compound  symmetry  case  method  result  lab value
CH$_3$N$_3$O$_2$Se  P$\bar{1}$  -  HSE06+D3  calculated energy band gap 5.13 eV  -
B4N3Sb  Amm2  -  r²SCAN  density of states within about 0.2 eV of the Fermi energy 0.159 states/eV per atom  -
InBiSe$_2$  R3m  ordered R3m structure with 55% unlike-atom pairs  GGA-PBEsol  formation energy per atom -0.32 eV per atom  -
Pd3Sn  Fm-3m  on the lattice of Li3Sn  HSE  density of states within about 0.2 eV of the Fermi energy 0.341 states/eV per atom; avg. Fermi velocity v$_F$ 10.46 10⁵ m/s  -
BaSr2Hg4  Immm  -4.5% biaxial strain in the (001) plane  r²SCAN  lattice parameter a 4.118 Å; b 4.805 Å; c 22.37 Å; calculated density 8.364 g/cm^3; ⟨d$_{NN}$⟩ 3.158 Å; d$_{min}$(Ba–first shell) 3.514 Å  -
Sc$_4$PAsBi$_2$  Imma  ordered C2/m structure with 62% unlike-atom pairs  r²SCAN  average volume per atom 23.3 Å³/atom  -
SnSi$_6$C$_3$Ge$_4$  Cm  +1.5% [100] uniaxial strain  PET-OMat-S (machine-learned potential)  average volume per atom 16.8 Å³/atom  -
Mn$_2$Sn  P$\bar{6}$2m  collinear AFM, moments changing sign from one (0001) plane to the next  GGA-PBEsol  average volume per atom 15.8 Å³/atom  Mn2Sn (P63/mmc): volume = 15.23 Å³/atom (diffraction)